DFT results

Rh2Ta (Immm, no. 71)
functional: GGA-PBEsol
average volume per atom: 14.8 Å³/atom

NbSeBr2 (C2, no. 5)
functional: r2SCAN+D3(BJ)
average volume per atom: 27.4 Å³/atom

ZrIn4Te4 (P-1, no. 2), +2% uniaxial strain along [001]
functional: GGA-PBEsol
average volume per atom: 30.3 Å³/atom

C4H4O2 (P21), at 2 GPa
functional: HSE06+D3
average volume per atom: 9.0 Å³/atom
measured: C4H4O2 (P21) at ambient pressure: volume 10.73 Å³/atom (262 K, diffraction)

Co2Fe3Ni2 (Imm2, no. 44)
functional: r²SCAN
remark: doubtful: it relaxed to a cell whose proportions differ from the given one's by over 8%
average volume per atom: 11.3 Å³/atom

PbPt5P (P4/mmm, no. 123), +1.2% biaxial strain in the (110) plane
functional: r2SCAN+rVV10
average volume per atom: 16.5 Å³/atom

TiW2Te6 (P-6m2, no. 187)
functional: rVV10
average volume per atom: 28.0 Å³/atom

SnNi2Co2U (Imm2, no. 44), +2.4% biaxial strain in the (100) plane
functional: PET-OMat-S (machine-learned potential)
average volume per atom: 14.6 Å³/atom

C6N6O3 (P21/c, no. 14), at 2 GPa
functional: HSE06+D3(BJ)
average volume per atom: 11.8 Å³/atom
measured: C6N6O3 (P21/c) at ambient pressure: volume 13.90 Å³/atom (293 K, diffraction)

WSe2 (R-3m)
functional: r2SCAN+D3(BJ)
average volume per atom: 20.3 Å³/atom
measured: WSe2 (P63/mmc): volume 20.26 Å³/atom (diffraction)

Ga3InBP5 (R3m, no. 160), -1.5% biaxial strain in the (11-20) plane
functional: GGA-PBEsol
average volume per atom: 19.0 Å³/atom

ThCuPO (P4/nmm)
functional: MACE-MPA-0 (machine-learned potential)
average volume per atom: 15.8 Å³/atom

BiS2 (C2/m, no. 12), -1.6% uniaxial strain along [001]
functional: r2SCAN+D3(BJ)
average volume per atom: 23.7 Å³/atom

Ni6PdFe (P-6m2, no. 187)
functional: EAM (force field)
average volume per atom: 11.6 Å³/atom

LiMgPtPb (F-43m)
functional: GGA-PBEsol
average volume per atom: 17.7 Å³/atom

AuNiSb4 (P4/mmm, no. 123)
functional: PET-OMat-S (machine-learned potential)
average volume per atom: 24.6 Å³/atom